In2GeSiO7 (C2/m, monoclinic), C2/m order with 100% unlike pairs
functional: PBEsol
calculated band gap: 2.41 eV

AlVSe4 (I-4)
functional: LDA
calculated band gap: 0.20 eV

ordered In0.5Ga0.5Se, nanosheet, +2% uniaxial strain along a shortest lattice vector, other dimensions held
functional: HSE06@PBE
calculated band gap: 2.23 eV

zinc-blende gallium monoarsenide (F-43m, cubic)
functional: PBEsol
calculated band gap: 0.43 eV
experiment: band gap 1.42 eV (zincblende, 300 K, spectroscopic ellipsometry)